vdW-DF3-opt2 predicts that Mn2SiO4 (Pnma, no. 62) has a rigidity modulus μ of the isotropic aggregate of 43.9 GPa, an E_iso of 118 GPa, an effective isotropic Poisson ratio of 0.341, a single-crystal elastic constant C11 of 151 GPa, a single-crystal elastic constant C12 of 89.4 GPa and a single-crystal elastic constant C13 of 83.4 GPa. Measurements on it find a shear modulus of 54.6 GPa (olivine, single crystal, 298 K, Hill average of single-crystal constants, resonance) and a Poisson's ratio of 0.315 (300 K, isotropic, derived from measured elastic moduli).

MS2 predicts that half-Heusler BiPdEr has a rigidity modulus μ of the isotropic aggregate of 44.8 GPa, an E_iso of 116 GPa, an effective isotropic Poisson ratio of 0.294, a single-crystal elastic constant C11 of 150 GPa, a single-crystal elastic constant C12 of 65.7 GPa and a single-crystal elastic constant C13 of 65.7 GPa. In experiments on it, the Young's modulus is 110 GPa (half-Heusler, polycrystal, spark plasma sintered, PEM).

PBE+D3 gives BaMn2P2 (I4/mmm) a rigidity modulus μ of the isotropic aggregate of 52.2 GPa, an E_iso of 132 GPa, an effective isotropic Poisson ratio of 0.264, a single-crystal elastic constant C11 of 152 GPa, a single-crystal elastic constant C12 of 77.4 GPa and a single-crystal elastic constant C13 of 66.1 GPa.

MS2 gives AlYO3 (Pnma, no. 62) a rigidity modulus μ of the isotropic aggregate of 123 GPa, an E_iso of 308 GPa, an effective isotropic Poisson ratio of 0.252, a single-crystal elastic constant C11 of 310 GPa, a single-crystal elastic constant C12 of 135 GPa and a single-crystal elastic constant C13 of 130 GPa.

rVV10 gives AlNb2C MAX phase a rigidity modulus μ of the isotropic aggregate of 112 GPa, an E_iso of 277 GPa, an effective isotropic Poisson ratio of 0.235, a single-crystal elastic constant C11 of 304 GPa, a single-crystal elastic constant C12 of 95.0 GPa and a single-crystal elastic constant C13 of 119 GPa. Experiment gives it a shear modulus of 117 GPa (polycrystal, ultrasonic speeds of sound), a Young's modulus of 286 GPa (polycrystal, ultrasonic speeds of sound) and a Poisson's ratio of 0.21.

LDA gives PbF2 (Fm-3m) a rigidity modulus μ of the isotropic aggregate of 25.4 GPa, an E_iso of 69.5 GPa, an effective isotropic Poisson ratio of 0.368, a single-crystal elastic constant C11 of 124 GPa, a single-crystal elastic constant C12 of 70.0 GPa and a single-crystal elastic constant C13 of 70.0 GPa. In experiments on PbF2 (Fm-3m), the shear modulus is 22.97 GPa (fluorite, 300 K, Hill average of single-crystal elastic constants, ultrasonic pulse), the Young's modulus is 60.6 GPa (β), the Poisson's ratio is 0.33 (β), the C11 is 88.8 GPa (fluorite, single crystal) and the C12 is 47.2 GPa (fluorite, single crystal).

r2SCANh gives stibnite Sb2S3 (Pnma) a rigidity modulus μ of the isotropic aggregate of 13.3 GPa, an E_iso of 32.8 GPa, an effective isotropic Poisson ratio of 0.236, a single-crystal elastic constant C11 of 20.3 GPa, a single-crystal elastic constant C12 of 11.8 GPa and a single-crystal elastic constant C13 of 7.9 GPa.

PBE0 gives Be (P63/mmc, no. 194) a rigidity modulus μ of the isotropic aggregate of 166 GPa, an E_iso of 345 GPa, an effective isotropic Poisson ratio of 0.0408, a single-crystal elastic constant C11 of 317 GPa, a single-crystal elastic constant C12 of 33.7 GPa and a single-crystal elastic constant C13 of 5.9 GPa. Measurements on Be (P63/mmc) find a shear modulus of 151 GPa (single crystal, Hill average of measured single-crystal constants), a Young's modulus of 289 GPa (grade I-70A), a Poisson's ratio of 0.05 (hexagonal), a C11 of 292.3 GPa (hcp, single crystal, 298 K), a C12 of 26.7 GPa (single crystal, 298 K, adiabatic) and a C13 of 14 GPa (single crystal, 298 K, adiabatic).

revPBE predicts that C11b MoSi2 has a rigidity modulus μ of the isotropic aggregate of 177 GPa, an E_iso of 411 GPa, an effective isotropic Poisson ratio of 0.160, a single-crystal elastic constant C11 of 386 GPa, a single-crystal elastic constant C12 of 108 GPa and a single-crystal elastic constant C13 of 85.9 GPa. Experimentally, it has a shear modulus of 166.5 GPa (tetragonal, about 96% dense, 6.041 g/cc), a Young's modulus of 407 GPa (ceramic, sintered), a Poisson's ratio of 0.17 (298 K, approximate value), a C11 of 417 GPa, a C12 of 104.2 GPa and a C13 of 87.5 GPa (C11b, single crystal, 0 K values).

PBE predicts that β′-ZnCu has a rigidity modulus μ of the isotropic aggregate of 32.8 GPa, an E_iso of 90.0 GPa, an effective isotropic Poisson ratio of 0.370, a single-crystal elastic constant C11 of 122 GPa, a single-crystal elastic constant C12 of 112 GPa and a single-crystal elastic constant C13 of 112 GPa. When it is measured, the shear modulus is 36.9 GPa (298 K, Hill average of single-crystal elastic constants, ultrasonic), the Poisson's ratio is 0.356 (298 K, adiabatic, Hill average of single-crystal elastic constants, ultrasonic), the C11 is 129 GPa (B2, single crystal, 298 K) and the C12 is 109.7 GPa (bcc, single crystal, ordered). When ZnCu (bcc) is measured, the Young's modulus is 98.067 GPa (polycrystal).

revPBE gives HgIn2Te4 (I-42m) a rigidity modulus μ of the isotropic aggregate of 11.0 GPa, an E_iso of 27.4 GPa, an effective isotropic Poisson ratio of 0.242, a single-crystal elastic constant C11 of 28.4 GPa, a single-crystal elastic constant C12 of 16.7 GPa and a single-crystal elastic constant C13 of 11.3 GPa. Experiment gives HgIn2Te4 (I-42m) a C11 of 43.1 GPa (defect stannite, single crystal, ultrasonic pulse superposition), a C12 of 25.4 GPa (defect stannite, single crystal, 77 K, ultrasonic) and a C13 of 21.8 GPa (defect stannite, single crystal, 77 K, ultrasonic).

r2SCANh gives cubic elpasolite MnKCs2F6 a rigidity modulus μ of the isotropic aggregate of 18.9 GPa, an E_iso of 48.8 GPa and an effective isotropic Poisson ratio of 0.292.

AM05 gives NaCl-type BaO a rigidity modulus μ of the isotropic aggregate of 36.5 GPa, an E_iso of 93.9 GPa, an effective isotropic Poisson ratio of 0.287, a single-crystal elastic constant C11 of 125 GPa, a single-crystal elastic constant C12 of 47.8 GPa and a single-crystal elastic constant C13 of 47.8 GPa. When it is measured, the shear modulus is 36.79 GPa (rock salt, 296 K, adiabatic, Hill average of single-crystal constants, ultrasonic pulse), the Poisson's ratio is 0.297 (rock salt, 298 K, adiabatic, Hill average of single-crystal constants, ultrasonic pulse), the C11 is 126.1 GPa (experimental value quoted from Madelung's handbook) and the C12 is 48.1 GPa (single crystal, 293 K, ultrasonic).

MS2 predicts that rock-salt KI has a rigidity modulus μ of the isotropic aggregate of 6.47 GPa, an E_iso of 16.5 GPa, an effective isotropic Poisson ratio of 0.275, a single-crystal elastic constant C11 of 29.5 GPa, a single-crystal elastic constant C12 of 3.6 GPa and a single-crystal elastic constant C13 of 3.6 GPa. In experiments on it, the shear modulus is 6.2 GPa (cubic), the Young's modulus is 14 GPa, the Poisson's ratio is 0.288 (rock salt, single crystal, 298 K, Hill average of single-crystal constants, ultrasonic pulse), the C11 is 26.7 GPa (adiabatic) and the C12 is 4.3 GPa (rocksalt).

SCAN gives AlTa2C MAX phase a rigidity modulus μ of the isotropic aggregate of 128 GPa, an E_iso of 319 GPa, an effective isotropic Poisson ratio of 0.246, a single-crystal elastic constant C11 of 361 GPa, a single-crystal elastic constant C12 of 136 GPa and a single-crystal elastic constant C13 of 138 GPa. In the lab, AlTa2C (P63/mmc) shows a shear modulus of 121 GPa (211 MAX phase), a Young's modulus of 292 GPa (211 MAX phase) and a Poisson's ratio of 0.2 (211 MAX phase).

RPBE predicts that PbFCl-type SrClF has a rigidity modulus μ of the isotropic aggregate of 17.8 GPa, an E_iso of 46.2 GPa, an effective isotropic Poisson ratio of 0.297, a single-crystal elastic constant C11 of 68.6 GPa, a single-crystal elastic constant C12 of 20.8 GPa and a single-crystal elastic constant C13 of 29.8 GPa. When it is measured, the C11 is 93.8 GPa (ultrasonic and Brillouin scattering) and the C12 is 29.6 GPa (ultrasonic and Brillouin scattering).